Calculated properties

| Compound | Symmetry | Case | Theory | Remark | Result | lab value |
|---|---|---|---|---|---|---|
| TaAlO4 | C2/m, #12 | - | G0W0 with the Bethe-Salpeter equation (from r2SCAN) | - | energy of the lowest direct exciton by G0W0 and the Bethe-Salpeter equation 5.70 eV; calculated binding energy of the exciton that the optical gap counts 1.35 eV | - |
| Fe2Pr2Si2C | C2/m, #12 | - | r2SCAN+DMFT at 600 K with a fixed double counting, paramagnetic | 4f levels left out; 4f moments left out | paramagnet's gap by DMFT 0.0 eV; mass enhancement by DMFT 1.18; electronic heat capacity coefficient γ by DMFT, per formula unit 7.7 mJ/(mol K²); largest instantaneous local moment along one axis by DMFT 1.72 μB; paramagnet's largest lasting local moment along one axis by DMFT 0.15 μB | - |
| Al3La4O10 | I4/mmm, #139 | - | DFT (r2SCAN) | - | shear modulus 113 GPa; Young's modulus 284 GPa | - |
| FeV2Si | Ama2, #40 | - | DFT (r2SCAN) | - | calculated band gap 0.00 eV | - |
| AlLiTe2 | I-42d, #122 | - | hybrid DFT (HSE06) | - | calculated least direct gap 3.08 eV | - |
| Ti4C3N | R-3m, #166 | - | the RPA on formation and cohesion (on r2SCAN's orbitals) | - | cohesive energy by the RPA 6.71 eV per atom | - |
| CaMoO4 | F-43m | - | DFT (r2SCAN) | - | calculated band gap 4.94 eV | CaMoO4 (tetragonal scheelite, I41/a): band gap 4.5 eV (single crystal, optical absorption) |
| FeLi3Si2O7 | P63, #173 | - | DFT (r2SCAN) | - | density 3.01 g/cm³; energy above competing phases 53 meV/atom; cohesive energy 5.49 eV/atom | - |
| Bi2O2S | Pnnm, #58 | (021)-oriented surface | DFT (r2SCAN) | - | surface energy 0.47 J/m² | - |
| CaSb4Te7 | P-3m1, #164 | - | hybrid DFT (HSE06) | - | calculated band gap 0.76 eV | - |
| MgAs2O6 | P-31m, #162 | - | AFQMC on cohesion (against r2SCAN) | - | correction by AFQMC to the cohesive energy 0.05 eV per atom | - |
| CaLa2S4 | I-42d | - | hybrid DFT (HSE06) | - | volume 23.4 Å³ per atom | - |
| Mg2GeO4 | Fd-3m, #227 | - | r2SCANh | - | volume 9.9 Å³ per atom | volume 10.01 Å³/atom (diffraction) |
| Zn4RbP3 | P4/mmm, #123 | - | LAK | - | energy of formation -0.45 eV per atom | - |
| V2CaO6 | Pbcn, #60 | - | hybrid DFT (HSE06) | - | energy of formation -2.63 eV per atom | V2CaO6 (C2/m): formation enthalpy -2329 kJ/mol (298 K, Kubaschewski's thermochemical tables) |
| AlCd2AgSe4 | I-42m, #121 | - | DFT (r2SCAN) | - | bulk modulus 55 GPa | - |
| BaPtAs2 | Cmcm | (010) surface | r2SCAN+rVV10 | - | surface energy 0.81 J/m² | - |
| InCsH4 | I41/amd, #141 | - | the RPA on a reaction (on r2SCAN's orbitals) | - | mean energy to give off all its H2 by the RPA 0.14 eV per molecule | - |
| Cr10SrO15 | Cmce, #64 | - | DFT (r2SCAN) | - | net moment 0.00 μB per atom | - |
| Cu2K2Te5 | Cmcm, #63 | - | DFT (r2SCAN) | - | calculated band gap 0.00 eV | - |
| ScRbSe2 | R-3m, #166 | - | DFT (r2SCAN) | - | bulk modulus 44 GPa | - |
| GeI3 | Pnma | - | r2SCAN+rVV10 | - | net moment 0.00 μB per atom | - |
| AlNiLa3S7 | P63, #173 | - | r2SCAN+DMFT at 600 K | - | magnetic ions' share of the states at the poorer edge of that gap 28 % | - |
| Ca2AsI | R-3m, #166 | - | r2SCAN+rVV10 | - | shear modulus 23 GPa; Young's modulus 57 GPa | - |
| TeS2 | R-3m | - | a photovoltaic cell's simulation (drift-diffusion, with HSE06's gap and AMSET on r2SCAN's bands) | - | cell efficiency under the laser at 520 nm 8.08 %; fill factor under the laser at 520 nm 63 %; short-circuit current per watt under the laser at 520 nm 418 mA/W; open-circuit voltage under the laser at 520 nm 0.31 V | - |
| MgSiAsP | I212121, #24 | - | DFT (r2SCAN) | - | density 2.98 g/cm³; energy above competing phases 5 meV/atom; cohesive energy 3.63 eV/atom | - |
| CuHgTe2 | I-42d | (102) surface | r2SCAN+rVV10 | - | work function 5.34 eV | - |
| CaPtO3 | Cmcm | - | DFT (r2SCAN) | - | energy of formation -1.79 eV per atom | - |
| NiAs-type NbS | - | - | DFT (r2SCAN) | - | net moment 0.00 μB per atom | - |
| BiTe | P-3m1, #164 | - | r2SCAN+rVV10 | - | density 8.00 g/cm³; energy above competing phases 4 meV/atom; cohesive energy 2.75 eV/atom; states at Fermi level 0.02 per eV per atom | density 8.16 g/cm³ (tsumoite, measured specific gravity) |
| Y6Ga2N | Fm-3m | (111) surface | DFT-PBEsol | - | work function 3.55 eV | - |
| Fe6ZrGe4 | R-3m, #166 | - | DFT (r2SCAN) | - | highest vibration at Γ, without the longitudinal shift 312 cm⁻¹ | - |